Calculated properties

Formula	Space group	System	Theory	Remark	Result	expt.
LaSi2	Fddd	-	PBE	-	average DOS within approximately ±0.4 eV of the Fermi level 0.517 states/eV per atom	-
In₂NP	P3m1, No. 156	(112̄0) face, 5.8 Å thick film	LDA	-	calculated minimum direct energy gap 0.580 eV	-
NaPSe2	C2/m	-	r2SCAN	-	a-axis lattice constant 8.526 Å; lattice parameter b 8.364 Å; length of lattice vector c 5.998 Å	-
MoRuAl₄	Cmmm, No. 65	(100) face, 9.1 Å thick film	vdW-DF-cx	-	work function Φ 4.23 eV	-
Cs₂CdF₄	I4/mmm, No. 139	(001) face, 14.9 Å thick film	PBE	-	surface energy σ 0.11 J/m2	-
BaCuF₄	Cmc2₁, No. 36	(010) face, 21.4 Å thick film	r2SCAN	-	net magnetization 0.17 μ_B/atom	-
Li₈SeS₃O₁₆	P1, No. 1	-	PBEsol	doubtful	directional harmonic mean hole mass ⟨1/m_h*⟩⁻¹ 8.466 m_0	-
B2 YIn	Pm-3m	-	SevenNet-l3i5 (machine-learned potential)	-	V/N 26.8 Å3/atom	volume 27.65 Å³/atom (diffraction)